Within PET-OMat-S+D3(BJ) (machine-learned potential), orthorhombic ordered In0.5Ga0.5N (Pmc21) is found to have a volume of 13.5 Å³ per atom.
As measured, TaSi2 (P6222) has a volume of 14.47 Å³/atom (diffraction). Within PBE, C40 tantalum disilicide (P6222) is found to have a volume of 14.7 Å³ per atom.
cubic Cd3PbSe4 (Pm-3m) was studied in optB88-vdW, where its volume equals 25.7 Å³ per atom.
Within LDA, monoclinic Zr2O2TeS (P21) is found to have a volume of 16.4 Å³ per atom.
Within r2SCAN+rVV10, cubic Ta6SnPb (Pm-3) is found to have a volume of 18.7 Å³ per atom.
Within MACE-MPA-0 (machine-learned potential), cubic Sc4Pd3PtSb4 (P-43m) is found to have a volume of 21.5 Å³ per atom.
Within r2SCAN+D3(BJ), orthorhombic InGa2N3 (Cmc21) is found to have a volume of 12.5 Å³ per atom.
triclinic TaNbPN (P1) was studied in PBEsol, where its volume equals 13.3 Å³ per atom.
Within PBEsol, Sr2HgSn (I4/mmm) is found to have a volume of 31.3 Å³ per atom.
Within PBE, tetragonal ordered YAl0.5In2.5 (I4/mmm) is found to have a volume of 24.2 Å³ per atom.
tetragonal Na2HgSI (P4/mmm) was studied in r2SCAN, where its volume equals 30.4 Å³ per atom.
Measurements on Y (P63/mmc) find a volume of 33.79 Å³/atom (diffraction). hcp Y (P63/mmc) was studied in MEAM (force field), where its volume equals 33.2 Å³ per atom.